DFT results

At the PBEsol level, Mg2CdSe2Te [Cmc2_1] (-1% uniaxial strain along [100]) shows a lowest Γ-point phonon frequency excluding acoustic modes (imaginary reported as negative) of 37.25 1/cm, an average high-frequency dielectric constant of 5.860 and a directionally averaged long-wavelength refractive index of 2.421. According to r2SCAN, B5N2P2As [I-4m2] (-3% uniaxial strain along [001]) has a cell volume per atom of 9.5 A^3/atom. At the HISS level, Ba2Sr2Ag4Sb3As [Cm] shows a calculated band gap Eg of 0.68 eV. According to PBEsol, SrHg3F8 [Pm-3m] has a Debye temperature (elastic) of 195.9 K. According to MACE-MPA-0 (machine-learned potential), TiSiC2 [P-4m2] (+2% uniaxial strain along [001]) has a cell volume per atom of 11.9 A^3/atom. At the HSE06 level, ordered K0.4Li0.6I [C2/m] shows a cell volume per atom of 35.3 A^3/atom. At the SevenNet-l3i5 (machine-learned potential) level, La2YRh3C6 [C2] shows a ΔHf of -0.39 eV atom⁻¹. According to PBEsol, Ba2ZrSnO6 [P4/mmm] has a conduction-band effective mass of 0.31 m_e. According to HSE06, In5P2N2Sb [Cm] has a calculated band gap Eg of 0.00 eV. According to SG4, W2CoIrNi2Si6 [Fmm2] has an electronic DOS in a window of about ±0.4 eV centered on the Fermi energy of 0.607 states/eV per atom and an energy relative to the composition-weighted average of WCoNiSi3 and WIrNiSi3 in their Pmm2 forms of 1.439 meV atom⁻¹. At the PBEsol level, TiRh2Li [P4/mmm] shows a K0 of 155 GPa. At the r2SCAN level, PtZnAg2 [P-6m2] (on the lattice of PtAuAg2) shows a mean distance to the closest neighbouring atom of 2.839 Å and a Zn-site bond length averaged over the 12 nearest neighbours of 2.841 Å. At the r2SCAN+rVV10 level, CaAlGa2 [Cmcm] shows a ΔHf of -0.39 eV atom⁻¹. At the HSE06 level, YHfSb [P4/nmm] shows a ΔHf of -0.88 eV atom⁻¹. According to PBEsol+D3(BJ), MgZn2SeTe2 [Imm2] has a calculated minimum vertical band gap of 1.460 eV. At the PET-OMAD-S (machine-learned potential) level, δ-NiIn [Pm-3m] shows a ν (Hill average) of 0.360, an isotropic aggregate VP of 4.285 km s⁻¹, a transverse wave speed cT in a polycrystalline solid of 2.002 km s⁻¹ and a Debye temperature (elastic) of 272.6 K. According to HISS, TaNi5 [Cmmm] has a calculated band gap Eg of 0.00 eV. According to PBEsol, Zr2Rh2AsP [P-4m2] has a static dielectric constant κ of 22.3. According to SevenNet-0 (machine-learned potential), TiNb2Sn [Ama2] has a lowest Γ-point phonon frequency excluding acoustic modes (imaginary reported as negative) of 95.14 1/cm. At the HSE06 level, AgPt2Si [C2/m] shows a calculated band gap Eg of 0.00 eV. According to PBEsol, SrPb2SnTe4 [P2/m] has a VRH shear modulus G of 23.54 GPa, a Hill-averaged Young's modulus of 59.62 GPa, a ν (Hill average) of 0.267, an isotropic aggregate VP of 3.258 km s⁻¹ and a transverse wave speed cT in a polycrystalline solid of 1.838 km s⁻¹. According to SevenNet-l3i5 (machine-learned potential), NaYAs2O7 [C2] has a lowest Γ-point phonon frequency excluding acoustic modes (imaginary reported as negative) of -30.72 1/cm. According to HSE06, BeCu2GeSe4 [I-4] has a ΔHf of -0.52 eV atom⁻¹. Experimentally, ZnO (P63mc) has a highest zone-centre phonon of 552 cm⁻¹ (the silent B1 mode, at 10 K, by inelastic neutron scattering, on a single crystal). At the LDA level, ZnO [F-43m] (-1.6% uniaxial strain along [110]) (remark: without LO-TO splitting) shows an ω_max(Γ) of 414 1/cm.